crystal  space group  system  functional  remark  result  experimental value
Mo2O3  R-3c, no. 167  -  r²SCAN  -  mean atomic volume 10.5 A^3/atom  -
Ru3Sn  Pmmn, no. 59  -  r²SCAN  -  net magnetic moment μ 0.00 μ_B/atom  -
In3CrO6  R-3  -  r2SCAN+U  -  mean atomic volume 12.2 A^3/atom  -
Na2O  Fm-3m  -  r²SCAN  -  bulk modulus B 53 GPa  bulk modulus = 55.6 GPa (synchrotron powder X-ray diffraction in a diamond anvil cell)
MnO  P42/mnm  -  r2SCAN+U, by a search for non-collinear orders  -  net magnetisation with non-collinear spins allowed 0.00 μB per formula unit  -
TlYbZnCl7  Cm, no. 8  -  r²SCAN  -  mean atomic volume 30.1 A^3/atom  -
perovskite BaZrS3  Pnma  -  r2SCAN+rVV10  -  bulk modulus B 79 GPa  -
RuO3  Ama2  -  r²SCAN  -  net magnetic moment μ 0.00 μ_B/atom  -
Sr3La2As4  R3, no. 146  -  r²SCAN  -  mean atomic volume 30.3 A^3/atom  -
Fr4SrCdTe4  I222, no. 23  -  r2SCAN+rVV10  -  mean atomic volume 49.5 A^3/atom  -
AlVSeS3  P1, no. 1  -  r2SCAN+rVV10  -  formation energy from the elements -1.01 eV per atom  -
Al2SnSi2  P3  -  r²SCAN  -  mean atomic volume 21.3 A^3/atom  -
Ti2Mn4AlSi  P4/mmm, no. 123  -  r²SCAN  the magnetic order is undecided  maximum on-site magnetic moment 2.75 Bohr magnetons; volume magnetization μ0M 0.87 T; spin polarization ratio at the Fermi energy (absolute value) 17 %  -
BeB9O13(OH)3  P1, no. 1  (100) surface  r²SCAN  -  surface energy γ 0.21 J m⁻²  -
MnGeSi2N5  Cm, no. 8  -  r²SCAN  the magnetic order is undecided  maximum on-site magnetic moment 2.97 Bohr magnetons; volume magnetization μ0M 0.00 T  -
Ag2GeO3  Aem2  -  r²SCAN  -  formation energy from the elements -0.86 eV per atom  -
Si3B4  P-1, no. 2  -  r²SCAN  -  formation energy from the elements 0.04 eV per atom  -
ScHf3N5  P-1, no. 2  -  r²SCAN  -  crystal density 9.40 g/cc; E_coh 7.17 eV per atom  -
AlTa3N6  Ibca, no. 73  -  r²SCAN  -  formation energy from the elements -1.22 eV per atom  -
AgHg2InTe4  Pmn21, no. 31  (010) surface  r2SCAN+rVV10  -  surface energy γ 0.23 J m⁻²  -
Cu3InO3  I4132, no. 214  -  r²SCAN  -  net magnetic moment μ 0.00 μ_B/atom  -
Mg2Sb2O7  P-1, no. 2  -  r²SCAN  -  crystal density 5.41 g/cc; energy above the lowest-energy combination of other phases 52 meV per atom; E_coh 4.67 eV per atom  -
C1b MnCoSb  -  -  r²SCAN  -  crystal density 7.83 g/cc; energy above the lowest-energy combination of other phases 50 meV per atom; E_coh 3.62 eV per atom; N(EF) 0.68 per eV per atom  -
Cr2Sn2S5  C2/m, no. 12  -  r2SCAN+rVV10  the magnetic order is undecided  maximum on-site magnetic moment 2.89 Bohr magnetons; volume magnetization μ0M 0.34 T; energy by which FM order is favored over the best competing order 0.0 meV per magnetic atom  -